CoMnPr (space group Ima2), biaxially strained by +2.4% in the (001) plane, cell otherwise fixed | GGA-PBE (remark: doubtful: the run may have ended in a false, metastable or unconverged electronic or spin state) | net magnetization 0.3 Bohr magnetons per atom
CrO7Ta2 (space group Cm) | PBE+U | net magnetization 0.2 Bohr magnetons per atom
AlLa2O6Ru (space group I4/m) | GGA-PBE | net magnetization 0.1 Bohr magnetons per atom
FeI2, sheet | RPBE | net magnetization 1.3 Bohr magnetons per atom
CaCu5-type Co5La, biaxially strained by +2.4% in the (11-20) plane, cell otherwise fixed | GGA-PBEsol | net magnetization 1.2 Bohr magnetons per atom; vs experiment: unstrained Co5La (P6/mmm): saturation moment per atom = 1.22 μB
PtS8Sn2V, 2D sheet, both in-plane lattice constants changed by -0.8% | GGA-PBEsol | net magnetization 0.1 Bohr magnetons per atom
L10 iron platinum (space group P4/mmm) | GGA-PBE | net magnetization 1.6 Bohr magnetons per atom; vs experiment: net moment = 1.7 μB/atom
AgCo (space group R-3m), (10-11)-layered antiferromagnetic order | GGA-PBEsol | net magnetization 0.0 Bohr magnetons per atom
full-Heusler Co2MnSi | RPBE | net magnetization 1.2 Bohr magnetons per atom; vs experiment: saturation moment per atom = 1.268 μB (L2_1 full Heusler, 4 K, neutron diffraction)
AlAuC2Mn6 (space group P4/mmm) | GGA-PBEsol | net magnetization 1.0 Bohr magnetons per atom
CoCu (space group R-3m) | GGA-PBEsol | net magnetization 0.8 Bohr magnetons per atom
FeMn6O8 (space group C2/m) | r²SCAN | net magnetization 1.3 Bohr magnetons per atom
EuO2Sr (space group P2/m), uniaxially strained by +3.6% along [001], zero transverse strain | GGA-PBE | net magnetization 1.7 Bohr magnetons per atom
SrRuO3 (space group I4/mcm) | WC | net magnetization 0.3 Bohr magnetons per atom; vs experiment: SrRuO3 (orthorhombic): saturation moment per atom = 0.28 μB (low temperature)
Co3SSe2 (space group P4/nmm) | DFT-LDA | net magnetization 0.0 Bohr magnetons per atom
CoHfNiRu (space group F-43m) | LDA (VWN) | net magnetization 0.6 Bohr magnetons per atom